Computed values

r2SCAN+rVV10 predicts that Sc6SiS5 (space group C2/m) has a formation energy of -1.95 eV per atom. HSE06 hybrid DFT gives Cu2InGaS4 (space group I-4) a formation energy of -0.68 eV per atom. HSE06 hybrid DFT gives La24Al7SbO48 (space group Cm) a formation energy of -3.40 eV per atom. r2SCAN+rVV10 gives CaBiO3 (space group P21/c) a formation energy of -2.06 eV per atom. r2SCAN meta-GGA predicts that MnAl4 (space group I4/m) has a formation energy of -0.15 eV per atom. Experimentally, MnAl4 (P63/mmc) has a formation enthalpy of -108.4 kJ/mol, or -0.2246 eV/atom. r2SCAN meta-GGA predicts that Sr2Rh4SnSb3 (space group P-4m2) has a formation energy of -0.77 eV per atom. r2SCAN+rVV10 gives Ca2Pd3Cu (space group R-3m) a formation energy of -0.61 eV per atom. r2SCAN meta-GGA gives RhSn3 (space group Cmce) a formation energy of -0.27 eV per atom. r2SCAN+rVV10 gives SrLaTa2O3N3 (space group Pc) a formation energy of -2.53 eV per atom. r2SCAN+rVV10 predicts that MgZr3 (space group Pm-3m) has a formation energy of 0.05 eV per atom. r2SCAN+rVV10 gives Ba3CuAg (space group C2/m) a formation energy of -0.07 eV per atom. r2SCANh predicts that Mg23Zn8GeS32 (space group P-42m) has a formation energy of -1.44 eV per atom. r2SCAN meta-GGA predicts that Na2Ba6Nb2O9(PO4)2 (space group P-3m1) has a formation energy of -3.05 eV per atom. r2SCAN+U gives Na12Co4(CO3)4(PO4)3(SO4) (space group Cm) a formation energy of -2.02 eV per atom. r2SCAN meta-GGA predicts that Dy2MgTiO6 (space group P21/c) has a formation energy of -3.62 eV per atom. r2SCAN+rVV10 predicts that RbSb2Se4 (space group P-1) has a formation energy of -0.59 eV per atom.